| compound | space group | theory | V/N [Å^3/atom] | expt. |
|---|---|---|---|---|
| orthorhombic Fe<sub>2</sub>SrNAs | No. 63 | r²SCAN | 14.1 | - |
| Cu2FeGe3 | Cmmm | r²SCAN | 15.1 | - |
| Ge2TiSiO8 | Pmmm | r²SCAN | 9.3 | - |
| monoclinic tantalum tungsten sulfide (TaW<sub>2</sub>S<sub>6</sub>) | No. 8 | r²SCAN+D3(BJ) | 18.3 | - |
| monoclinic Cd<sub>3</sub>ZnMg<sub>2</sub>Se<sub>4</sub>Te<sub>2</sub> | No. 8 | LDA | 27.4 | - |
| olivine Mg<sub>2</sub>SiO<sub>4</sub> | - | GGA-PBEsol | 10.4 | volume = 10.37 Å³/atom (295 K, diffraction) |
| hexagonal Ca-Pd-Al compound Ca<sub>2</sub>PdAl<sub>3</sub> | No. 194 | GGA-PBEsol | 19.7 | - |
| orthorhombic Hf-Ti-Al-In compound Hf<sub>6</sub>Ti<sub>6</sub>Al<sub>3</sub>In | No. 42 | r²SCAN | 18.9 | - |
| orthorhombic zirconium tin telluride (ZrSnTe<sub>4</sub>) | No. 36 | r²SCAN+rVV10 | 32.1 | - |
| orthorhombic Ti-Ru-Ag compound Ti<sub>4</sub>Ru<sub>3</sub>Ag | No. 69 | GGA-PBEsol | 14.7 | - |
| rhombohedral zirconium molybdenum carbide (Zr<sub>2</sub>Mo<sub>2</sub>C<sub>3</sub>) | No. 160 | PET-OMAD-S (machine-learned potential) | 12.5 | - |
| orthorhombic lanthanum zinc gallium germanide (LaZn<sub>2</sub>GaGe) | No. 44 | SevenNet-l3i5 (machine-learned potential) | 20.0 | - |
| FePt2 | I41/amd | MEAM (force field) | 14.0 | - |
| orthorhombic Ga<sub>3</sub>InAsSb<sub>3</sub> | No. 38 | HSE06 | 28.8 | - |
| Ag5In | R32 | r²SCAN | 18.0 | - |
| orthorhombic Ni-Pd-Cu-Sn compound Ni<sub>7</sub>PdCu<sub>4</sub>Sn<sub>4</sub> | No. 47 | MACE-MPA-0 (machine-learned potential) | 13.7 | - |
| cubic cesium sodium chromium fluoride (Cs<sub>2</sub>NaCrF<sub>6</sub>) | No. 225 | GGA-PBEsol | 16.2 | Cs2NaCrF6 (R-3m): volume = 16.88 Å³/atom (diffraction) |
| CaZnGe | P-62m | r²SCAN+SOC | 20.3 | - |
| tetragonal Mo-Cr compound Mo<sub>3</sub>Cr | No. 123 | GGA-PBEsol | 14.4 | - |
| CaN6 | Fddd | PET-OMAD-S (machine-learned potential) | 13.0 | - |
| rhombohedral scandium oxide (Sc<sub>2</sub>O<sub>3</sub>) | No. 167 | r²SCAN | 11.8 | Sc2O3 (Ia-3): volume = 11.92 Å³/atom (diffraction) |
| triclinic GaAlRb<sub>2</sub>Se<sub>3</sub>S | No. 1 | PET-MAD-S 1.6 (machine-learned potential) | 31.2 | - |
| rhombohedral hafnium zirconium niobium nitride (Hf<sub>2</sub>ZrNbN<sub>4</sub>) | No. 166 | r²SCAN+D3(BJ) | 11.4 | - |
| Ba3Mg2In7 | R-3m | r²SCAN | 29.5 | - |